Calculated properties

compound & symmetry & system & theory & calculated band gap [eV] & observed \\
\hline
PtAu & P4/mmm, tetragonal & (110) in-plane biaxial strain of -1% & r²SCAN+rVV10 & 0.00 & unstrained Au0.5Pt0.5 (alloy): band gap = 0 eV (metallic, no gap) \\
β-K$_{2}$Hg$_{3}$Ge$_{2}$S$_{8}$ & - & - & HSE06@PBE & 2.42 & band gap = 2.7 eV \\
InGaPAs & Pmm2, orthorhombic & - & GW (G0W0@PBE) & 0.97 & - \\
Cu$_{2}$O (copper(I) oxide) & Pn-3m, cubic & +2.4% biaxial (111) strain at constant perpendicular cell length & DFT-PBEsol & 0.41 & unstrained Cu2O (Pn-3m): band gap = 2.0 eV (bulk) \\
clinoenstatite-type magnesium metagermanate & - & +2.4% strain applied along the [001] axis & DFT (LDA) & 2.41 & unstrained MgGeO3 (Pbca): optical gap = 5.68 eV (polycrystal, 295 K, diffuse reflectance) \\
HfTi$_{3}$O$_{8}$ & Cmmm, orthorhombic & - & DFT-HSE06 & 3.45 & - \\
CrSO$_{6}$ & P4mm, tetragonal & - & DFT-PBEsol & 0.00 & - \\
SiGe & R-3m, rhombohedral & (0001) in-plane biaxial strain of +1% & GW (G0W0@PBEsol) & 0.89 & Si0.5Ge0.5 (alloy, amorphous): optical gap = 1.45 eV (film, hydrogenated a-Si,Ge:H, about 50 at.% Ge, glow discharge, Tauc plot) \\
Ga3InN4 & P3m1 & - & GW (G0W0@PBE) & 1.51 & In0.25Ga0.75N (alloy, wurtzite, P63mc): band gap = 2.71 eV (film, spectroscopic ellipsometry) \\
Pb$_{2}$SbNbO$_{6}$ & Pmm2, orthorhombic & - & LAK & 0.87 & - \\
SnGeSi$_{6}$ & P-42m, tetragonal & +1.5% strain applied along the [110] axis & PW91 & 0.15 & - \\
InScO$_{3}$ & R3m, rhombohedral & - & DFT-r2SCAN & 2.81 & - \\